| Formula | Symmetry | System | experimental value | Method | Remark | Result |
|---|---|---|---|---|---|---|
| Ti4Au4N3 | P-6m2 | - | - | DFT (r2SCAN) | - | E_form -1.16 eV atom⁻¹ |
| CeNiIn2 | Cmcm | - | - | DFT (r2SCAN) | - | E_form -0.47 eV atom⁻¹ |
| TlHo3(AsO4)4 (100) surface | P-4m2 | - | - | band alignment in G0W0 (on r²SCAN's bands) | 4f levels left out | G0W0 ionization potential 9.75 eV; depth of the G0W0 conduction band minimum below the vacuum level at the most stable surface 5.12 eV |
| CuAlP4 | P41 | - | - | DFT (r2SCAN) | - | bulk modulus B 90 GPa |
| K4Ta5W10N20 | Amm2 | (100) surface | - | r²SCAN+rVV10 | - | surface energy 0.81 J/m² |
| Ta3NbNi2 | Cmmm | - | - | DFT (r2SCAN) | - | bulk modulus B 225 GPa |
| Ti3Sn12TeO32 | Fmmm | - | - | r²SCANh | - | calculated band gap in the presence of spin-orbit coupling 1.86 eV; ρ 6.48 g cm⁻³; formation energy ΔEcp relative to the most competing phases 53 meV atom⁻¹ |
| TaMo2O8 | Cm | - | - | r²SCAN+U+rVV10 | - | maximum local magnetic moment 0.39 Bohr magnetons; saturation magnetization 0.00 T; energy of the lowest non-ferromagnetic order relative to the ferromagnetic state -7 meV per magnetic atom |
| YHf2Re6 (103) surface | I41/amd | - | - | DFT (r2SCAN) | - | vacuum work function 2.93 eV |
| Ba2MoO3F4 | Cc | - | - | DFT (r2SCAN) | - | magnetic moment 0.00 μB/atom |
| C15 ScFe2 | - | - | ScFe2 (P63/mmc): net moment 0.773 μB/atom (at 4 K, from magnetisation isotherms, on a powder) | DFT (r2SCAN) | - | maximum local magnetic moment 2.46 Bohr magnetons; saturation magnetization 0.89 T; magnitude of the spin polarization at the Fermi level 31 %; energy of the lowest non-ferromagnetic order relative to the ferromagnetic state 151 meV per magnetic atom |
| Cu2MgSiSe3S | Cm | As_Se center | - | the study of a defect (r²SCAN, along one configuration coordinate) | - | defect electron-phonon coupling strength (Huang-Rhys S) 4.7; acceptor-related photoluminescence bandwidth (room temperature) 0.24 eV |